Computed values

[revPBE] NaCl-type ScSb: atomic volume = 25.9 Å^3/atom; vs lab value: volume 25.05 Å³/atom (diffraction)
[DFT-LDA] ordered GeTe₀.₅Se₀.₅, freestanding sheet: IP = 4.68 eV
[DFT (PBEsol)] PtIr (P3̄m1, trigonal): density ρ = 21.96 g/cc, ⟨dNN⟩ = 2.694 angstrom, unit-cell parameter a = 2.727 angstrom, cell parameter along the c axis = 9.093 angstrom, mean bond length between the Pt site and its 12 nearest neighbours = 2.770 angstrom
[rev-vdW-DF2] CdTeMoO₆ (P4̄2₁m, tetragonal), biaxially strained by -4.5% in the (001) plane: electron band mass = 1.27 m0
[DFT (PBEsol)] HfZr2TiN4 (C2/m): average DOS within approximately ±0.2 eV of the Fermi level = 0.362 states/eV per atom
[DFT (PBEsol)] ordered Sn₀.₂₅Si₀.₇₅O₂ (Pmmm, orthorhombic), biaxially strained by -2% in the (001) plane: electron band mass = 0.39 m0
[RPBE] AsSbSTe₂, freestanding sheet (remark: doubtful): IP = 5.57 eV
[GFN1-xTB (tight binding)] Ge3C (P63mc): atomic volume = 18.6 Å^3/atom
[PET-OMAD-S (machine-learned potential)] KCuH2O2 (C2), at 5 GPa: atomic volume = 11.2 Å^3/atom
[WC] NbNO (I4₁md, tetragonal), uniaxial strain ∥ [110]: +1%: ΔE vs. the undeformed cell = 0.714 meV atom⁻¹, uniaxial tensile stress (negative in compression) = 1.752 GPa
[DFT-LDA] ordered Sn₀.₂₅Si₀.₂₅Ge₀.₅ (P4̄m2, tetragonal): atomic volume = 24.1 Å^3/atom
[DFT (PBE)] ordered SrZr₀.₅Ti₀.₅O₃ (P4mm, tetragonal): atomic volume = 13.5 Å^3/atom